compound & symmetry & experimental value & method & result \\
\hline
Cr₅Ge₃ & I4/mcm & - & vdW-DF2 & m_spin(Cr) 2.16 μB \\
chromium aluminum carbide MAX phase & P6₃/mmc & - & r2SCAN+D4 & m_spin(Cr) 1.29 μB; m_spin(C) 0.09 μB \\
mercury chromium selenide & Fd3̄m & ordered moment 3 μB (for Cr, 2 K, saturation magnetization per Cr ion) & r2SCAN & m_spin(Cr) 2.95 μB \\
rhombohedral chromium tribromide & - & ordered moment 2.74 μB (for Cr, extrapolated to 0 K, by neutron diffraction, on a powder) & vdW-DF-cx & m_spin(Cr) 2.80 μB \\
A15 Cr₃Ga & - & - & BLYP & m_spin(Cr) 0.00 μB \\
eskolaite (chromia) & - & ordered moment 2.76 μB (for Cr, extrapolated to 0 K) & AM05 & m_spin(Cr) 2.10 μB \\
rutile chromium dioxide & P4₂/mnm & - & r2SCAN0 & m_spin(Cr) 1.82 μB \\
LiCrGe₂O₆ pyroxene & - & ordered moment 2.33 μB (monoclinic pyroxene, low-temperature, powder, for Cr, neutron diffraction) & r2SCAN0 & m_spin(Cr) 2.42 μB \\
Cr3B4 & Immm & - & AM05 & m_spin(Cr) 0.00 μB \\
Cr3Si & Pm-3n & - & optB88-vdW & m_spin(Cr) 0.00 μB \\
monoclinic chromium(III) chloride & - & CrCl3 (vacancy-ordered CdCl2 type): ordered moment 3 μB (for Cr) & r2SCAN0 & m_spin(Cr) 2.77 μB \\
chromium(II) chloride & Pnnm & ordered moment 3.86 μB (distorted rutile, for Cr) & r2SCAN & m_spin(Cr) 3.41 μB \\